WMoN2 in C2/m by PET-MAD-S 1.6 (machine-learned potential) → volume 10.0 Å³ per atom
InGaAl2P4 in R3m by GGA-PBE → volume 22.2 Å³ per atom
LiFeC2O6 in R32, uniaxial strain ε = +1.5% along [0001] by GGA-PBE → volume 10.2 Å³ per atom
CdHgSe2 in R3m by GGA-PBE → volume 30.3 Å³ per atom
CdSnTe3 in R3m by GGA-PBE → volume 30.9 Å³ per atom
WMo2ReS8 in P3m1 by PBE+D3(BJ) → volume 17.2 Å³ per atom
SnZnO2 in P-4m2 by DFT-LDA → volume 14.7 Å³ per atom
Sc2InN3 in Immm, uniaxial strain ε = -2.4% along [100] by SevenNet-l3i5 (machine-learned potential) → volume 11.9 Å³ per atom
Ga5NSb4 in I-4 by GGA-PBEsol → volume 23.9 Å³ per atom
Ni8As6BiSb in Fmm2, uniaxial strain ε = +1.5% along [001] by GGA-PBE → volume 15.7 Å³ per atom
NbW2HfSe8 in Pmm2 by rev-vdW-DF2 → volume 21.8 Å³ per atom
Ge9SnSi2 in Cm by GGA-PBEsol → volume 23.2 Å³ per atom
Co3Pd2Ni3 in Pm, -1% isotropic strain within the (001) plane by EAM (force field) → volume 12.0 Å³ per atom
Cd2SSe in P4/mmm, uniaxial strain ε = +1.6% along [001] by MACE-MPA-0 (machine-learned potential) → volume 22.5 Å³ per atom
PbSi5C6 in P3m1, -2.4% isotropic strain within the (0001) plane by PET-OMat-S (machine-learned potential) → volume 11.2 Å³ per atom
TiMoN2 in Pmma by GGA-PBE → volume 9.9 Å³ per atom
delafossite CuRhO2 in R-3m, -1.6% uniaxial strain along [1-100] by GGA-PBEsol → volume 11.6 Å³ per atom [experiment: unstrained CuRhO2 (R-3m): volume 11.71 Å³/atom (diffraction)]
zinc telluride (ZnTe) by r²SCAN → volume 28.3 Å³ per atom [experiment: volume 28.22 Å³/atom (diffraction)]
GeSn2S3Se3 in Cm by optB88-vdW → volume 24.3 Å³ per atom
Al2NP in P3m1, under 5 GPa by DFT-LDA → volume 14.1 Å³ per atom
Mg2CdZn5O8 in Cm by MACE-MPA-0 (machine-learned potential) → volume 12.9 Å³ per atom
ZrHfMoSi6 in P2 by MACE-MPA-0 (machine-learned potential) → volume 15.3 Å³ per atom
NaGaSe2 in I4/mcm by r²SCAN → volume 23.1 Å³ per atom
Mg3ZnS4 in C2/m, -2.4% isotropic strain within the (010) plane by PET-OMat-S (machine-learned potential) → volume 17.0 Å³ per atom